Simulation summary

HSE06 predicts that GeO2 (Pa-3) has a calculated bandgap of 3.1 eV. As measured, GeO2 (amorphous) has an optical gap of 5.63 eV. PET-OMat-S (machine-learned potential) predicts that In4Bi (P-3m1) has a ΔH_f of 0.0 eV/atom. vdW-DF-cx predicts that LiHfIrSi (F-43m) has a V/N of 15 Å³ per atom. r²SCAN gives Zr2VB4 (Immm) (under biaxial strain of +2.4% in the (001) plane) a distance from boron to the furthest atom in its first coordination sphere of 1.814 Å and an out-of-plane strain normal to (001) of -1.762 %. LDA predicts that Ba2CoAuN (P4/mmm) has a V/N of 22 Å³ per atom. vdW-DF-cx predicts that AgTeF6 (Fm-3m) has a Hill-averaged Poisson ratio of 0.387. SevenNet-0 (machine-learned potential) predicts that YSeF (P63mc) has a softest optical mode frequency at q = 0 (negative if unstable) of 26.98 1/cm. r²SCAN gives VMnGa (I4mm) (+1.5% [001] uniaxial strain) (remark: without LO-TO splitting) a maximum zone-center phonon frequency (no LO-TO splitting) of 356 1/cm. PBEsol+DMFT gives TaV2MoSe6 (R3) (external pressure of 5 GPa) a largest screened d-shell local moment in the paramagnetic phase of 2.607 Bohr magnetons and a largest unscreened (instantaneous) d-shell local moment of 2.902 Bohr magnetons. r²SCAN predicts that Ca3Sn2PbTe6 (C2/m) (+1% biaxial strain in the (001) plane, other dimensions held) has an energy relative to the unstrained structure of 2.138 meV atom⁻¹ and a mean in-plane stress (negative in compression) of 1.002 GPa. PET-OMat-S (machine-learned potential) predicts that Mg3Y6Cu2Ni (Cmmm) (under biaxial strain of +1% in the (010) plane) (remark: without LO-TO splitting) has a maximum zone-center phonon frequency (no LO-TO splitting) of 225 1/cm. rVV10 gives Zr3S3Se2Te (P3m1) a V/N of 25 Å³ per atom. r2SCAN+SOC predicts that V2MoAl (Ama2) has a density of electronic states g(E) within roughly 0.2 eV on either side of the Fermi level of 1.168 states/eV per atom. r²SCAN gives Y4Sc (I4/m) a V/N of 31 Å³ per atom. PBEsol gives Mn3PtC (P-4m2) a density ρ of 10.97 g/cc, an average distance from each atom to its closest neighbor of 2.062 Å, a length of lattice vector a of 3.830 Å, a lattice parameter c of 3.836 Å and a mean distance between the carbon site and the 6 closest atoms of 1.918 Å. optB88-vdW gives Sr2SeI2 (P-3m1) (at the lattice parameters of Sr2TeI2) (remark: without LO-TO splitting) a maximum zone-center phonon frequency (no LO-TO splitting) of 157 1/cm. PBEsol predicts that MgBeZnSe3 (P3m1) has a stiffness matrix element C13 of 37.59 GPa, a stiffness matrix element C33 of 125.9 GPa, a stiffness matrix element C44 of 17.40 GPa, a Hill-averaged Poisson ratio of 0.325, a longitudinal wave velocity of the polycrystalline aggregate of 4.651 km/s and a shear sound speed (polycrystalline) of 2.368 km/s. r2SCAN+SOC gives purple plague (AuAl2) (Fm-3m) (+2.4% biaxial strain in (001), no Poisson relaxation) a calculated bandgap of 0.0 eV. Measurements on unstrained AuAl2 (Fm-3m) find a band gap of 0 eV (a metal, no gap). TPSSh gives potassium hexafluorophosphate (Fm-3m) a calculated direct band gap of 8.870 eV. r2SCAN-L predicts that Ta3RuN4 (P-6m2) has a calculated bandgap of 0.0 eV. PBEsol gives ZrCo3B (Pm-3m) (remark: without LO-TO splitting) a maximum zone-center phonon frequency (no LO-TO splitting) of 691 1/cm. r2SCAN+D3(BJ) predicts that ordered Al0.25In0.75OCl (Fmm2) has a m_h* (harmonic average over directions) of 1.619 mₑ, a highest Γ-point phonon frequency of the simulation cell of 700.4 1/cm and a ΔH_mix relative to InOCl (Pmmn) and AlOCl (Pmmn) of 31.69 meV atom⁻¹. PET-OMat-S (machine-learned potential) predicts that Fe2Ni (Fd-3m) has a V/N of 12 Å³ per atom. TASK gives hexagonal lithium peroxide (P6_3/mmc) (under biaxial strain of -0.8% in the (0001) plane) a calculated bandgap of 3.3 eV. As measured, unstrained LiO (P63/mmc) has an optical gap of 3.0 eV (powder, 295 K, UV/Vis diffuse reflectance).